MoW$_2$O$_7$ (P2$_1$/c)
functional: r²SCAN+U+rVV10
maximum local moment m$_{max}$: 1.67 Bohr magnetons
saturation magnetization: 0.40 T
energy change from FM to the most stable non-FM ordering: 2 meV per magnetic atom

AlFeHfH (C2/m)
functional: DFT (r2SCAN)
D$_{calc}$: 8.89 g/cm3
energy above the convex hull of competing phases: 40 meV atom⁻¹
cohesive energy per atom: 4.63 eV atom⁻¹
DOS at the Fermi level: 0.46 per eV per atom

CuPd$_2$Ni (P4/mmm)
functional: DFT (r2SCAN)
cell volume per atom: 13.1 A^3/atom

RuFeP$_3$ (C2/m)
functional: r²SCAN+rVV10
cell volume per atom: 13.2 A^3/atom

Ni$_2$SbTe(10$\bar{1}$2) slab (P$\bar{6}$m2), treated as non-magnetic
functional: DFT (r2SCAN)
specific surface energy: 0.69 J/m²

Ag2OF (Cmcm)
functional: DFT (r2SCAN)
formation energy from the elements: -0.65 eV atom⁻¹

FeMn$_4$ (I4/m)
functional: DFT (r2SCAN)
magnetization M: 0.00 μ_B/atom

Ti2NbSn (P42/mmc), (210) surface
functional: DFT (r2SCAN)
vacuum work function: 4.09 eV

Sn$_2$YS$_3$Cl (Cm)
functional: r²SCAN+rVV10
shear modulus: 21 GPa
Young's modulus of elasticity: 52 GPa

Sc3O4Br (P21/m)
functional: DFT (r2SCAN)
formation energy from the elements: -3.35 eV atom⁻¹

TlCs$_3$I$_4$ (R$\bar{3}$m)
functional: DFT (r2SCAN)
cell volume per atom: 54.8 A^3/atom

Cs2MgTe2 (Ibam)
functional: r²SCAN+rVV10
cell volume per atom: 44.2 A^3/atom

Ti2RuO6 (P21/c)
functional: LAK
formation energy from the elements: -2.67 eV atom⁻¹

HfRuB2 (Pnma)
functional: DFT (r2SCAN)
magnetization M: 0.00 μ_B/atom

Ba2Ge (Fm-3m)
functional: DFT (r2SCAN)
cell volume per atom: 43.0 A^3/atom
measured: Ba2Ge (Pnma): volume 38.42 Å³/atom (diffraction)

Sn$_4$AlCsS$_{10}$ (P$\bar{1}$)
functional: hybrid DFT (HSE06)
calculated bandgap: 2.36 eV